DFT results

- In6GaP7 (space group R3): r2SCAN+rVV10 formation energy per atom -0.37 eV atom⁻¹
- Ta3Co7FeAl (space group P3m1): DFT-LDA (remark: doubtful: it includes the strain energy of another functional's geometry) formation energy per atom -0.25 eV atom⁻¹
- InAl3N3As (space group P3m1): MACE-MPA-0 (machine-learned potential) formation energy per atom -0.66 eV atom⁻¹
- AuSn (space group P6/mmm): MACE-MPA-0 (machine-learned potential) (remark: doubtful: it relaxed to a cell whose proportions differ from the given one's by over 8%) formation energy per atom 0.00 eV atom⁻¹ [observed: AuSn (nickel arsenide structure, P63/mmc): formation enthalpy = -31 kJ/mol]
- KTlAu2I4 (space group I222): GGA-PBEsol formation energy per atom -0.66 eV atom⁻¹
- Sr2OsBiO6 (space group R-3): HSE (remark: doubtful: it includes the strain energy of another functional's geometry) formation energy per atom -1.86 eV atom⁻¹
- Fe4CoSn2 (space group R-3m): RPA@PBEsol (remark: doubtful: it includes the strain energy of another functional's geometry) formation energy per atom 0.05 eV atom⁻¹
- Ni3In (space group I4/mmm): RPA@PBEsol (remark: doubtful: it includes the strain energy of another functional's geometry) formation energy per atom -0.09 eV atom⁻¹ [observed: Ni3In (P63/mmc): formation enthalpy = -47.1 kJ/mol (at 298 K)]
- Pt2Si3 (space group P-3m1): GGA-PBEsol formation energy per atom -0.40 eV atom⁻¹
- Cd2Pd6B (space group Fm-3m): mBEEF formation energy per atom -0.43 eV atom⁻¹
- SnNi3S4 (space group P-43m): DFT-LDA formation energy per atom -0.20 eV atom⁻¹
- MnFe6 (space group C2/m): GGA-PBEsol (remark: not the ground state; doubtful) formation energy per atom 0.04 eV atom⁻¹